In the lab, Si0.5Ge0.5 (alloy, amorphous) shows an optical gap of 1.43 eV (film, hydrogenated a-Si,Ge:H, about 50 at.% Ge, magnetron sputtered, Tauc plot). HSE06 predicts that ordered Si0.5Ge0.5 [P-6m2, hexagonal] (on the lattice of SiSn) has a computed E_gap of 0.0 eV.

In the lab, LiNbO3 (R3c) shows an optical gap of 3.72 eV (single crystal, undoped). HSE06 gives ferroelectric LiNbO3 [R3c] (+0.75% biaxial strain in the (0001) plane) a computed E_gap of 4.9 eV.

optB88-vdW predicts that YTaBr7Cl [P1] has a computed E_gap of 1.4 eV.

r2SCAN gives AuCoAs [P-62m, hexagonal] a computed E_gap of 0.0 eV.

When Ba2BiTaO6 (R-3) is measured, the band gap is 3.2 eV (film, 40 nm, optical absorption). PBE0@PBE predicts that Ba2BiTaO6 [R-3] (+1% biaxial strain in the (0001) plane) has a computed E_gap of 4.4 eV.

In the lab, Lu2CdS4 (Fd-3m) shows a band gap of 2.5 eV (powder, 300 K, optical). WC gives Lu2CdS4 thiospinel a computed E_gap of 1.0 eV.

RPBE+D3 gives ordered Ge0.5Sn0.5O [P21/m, monoclinic] a computed E_gap of 0.3 eV.

PBEsol gives Mg2InAl3O8 [R-3m, rhombohedral] (-4.5% biaxial strain in the (10-10) plane) a computed E_gap of 3.7 eV.

GFN1-xTB (tight binding) predicts that B2NAs [P-4m2, tetragonal] (+1% biaxial strain in the (110) plane, other dimensions held) has a computed E_gap of 2.0 eV.

Experimentally, Ba0.5Sr0.5TiO3 (alloy, Pm-3m) has an optical gap of 3.96 eV (film). WC predicts that BST50 (BaSrTi2O6) [Fm-3m, cubic] (+3% biaxial strain in the (111) plane) has a computed E_gap of 1.5 eV.

LDA gives Sr2CuAsO6 [Fm-3m, cubic] a computed E_gap of 0.0 eV.

HSE06@PBE gives BaPbN2C2S2Cl2 [Pm, monoclinic] (-0.8% uniaxial strain along [010]) a computed E_gap of 3.8 eV.

revPBE+SOC predicts that CrNbS4 [P-6m2, hexagonal] (remark: doubtful) has a computed E_gap of 0.0 eV.

PBEsol+D3(BJ) gives AuCuCl2 [R3m, rhombohedral] (at 1.5 GPa) a computed E_gap of 0.2 eV.

In experiments on unstrained SrTiO3 (Pm-3m), the band gap is 3.2 eV (298 K). r2SCAN predicts that cubic strontium titanate (-1.2% uniaxial strain along [110]) has a computed E_gap of 2.4 eV.

PBE+D3(BJ) predicts that a two-dimensional crystal of ordered In0.5Ga0.5Te has a computed E_gap of 1.4 eV.

PBEsol gives W2MoO9 [Cmmm, orthorhombic] (-0.75% uniaxial strain along [001]) a computed E_gap of 0.3 eV.

As measured, unstrained WO3 (P21/c) has a band gap of 2.76 eV. vdW-DF gives tetragonal tungsten trioxide [P4/ncc, tetragonal] (+3% biaxial strain in the (100) plane) a computed E_gap of 0.5 eV.

HSE03 predicts that ZrPtS4 [P2/m, monoclinic] (+3% uniaxial strain along [010]) has a computed E_gap of 0.9 eV.

GFN1-xTB (tight binding) predicts that MoSi7C8 [R3m, rhombohedral] (at 4 GPa) has a computed E_gap of 0.0 eV.

Experiment gives Cd0.5Zn0.5Se (alloy, F-43m) a band gap of 2.1 eV (experimental value quoted from Adachi's 2009 compilation). LDA gives ordered Cd0.5Zn0.5Se [R3m, rhombohedral] a computed E_gap of 0.5 eV.

r2SCAN+D3(BJ) predicts that In2Ga3AuSb6 [P3m1, trigonal] has a computed E_gap of 0.0 eV.

HSE06@PBE predicts that Cs2SnAs2 [Ibam, orthorhombic] has a computed E_gap of 1.5 eV.

GW (G0W0 from PBE) predicts that PbGeSi2O8 [C2/m, monoclinic] has a computed E_gap of 2.7 eV.